DFT results

Compound & Symmetry & System & Functional & Remark & Result & measured \\
\hline
rock-salt SrTe & Fm-3m & - & GGA-PBE & - & volume 38 Å³ per atom & - \\
A15 trivanadium silicide & - & - & revPBE & - & net magnetic moment μ 0.0 μ_B/atom & - \\
skutterudite CeFe₄P₁₂ & - & structure relaxed at the r²SCAN level & DD-RSH-CAM with spin-orbit coupling & - & computed band-gap energy 0.9 eV & optical gap = 0.23 eV (filled skutterudite, optical) \\
cubic BaF2 & Fm-3m & - & revPBE & - & computed direct gap Eg^dir 6.90 eV & smallest direct gap = 11.0 eV (far-UV reflectance) \\
Tl2O3 & Ia-3 & - & r2SCAN meta-GGA & - & volume 15 Å³ per atom & volume = 14.62 Å³/atom (diffraction) \\
LuCoC₂ & Amm2 & - & GGA-PBE & - & net magnetic moment μ 0.0 μ_B/atom & - \\
spinel CdCr2Se4 & Fd-3m & - & vdW-DF3-opt2 & - & net magnetic moment μ 0.9 μ_B/atom & saturation moment per atom = 0.8543 μB (magnetometry) \\
wurtzite beryllium monoxide & P6₃mc & - & HSEsol & the highest of several in any direction & LO phonon frequency at Γ 1132 cm^-1 & zone-centre LO phonon = 1097 cm⁻¹ (wurtzite (bromellite), E1) \\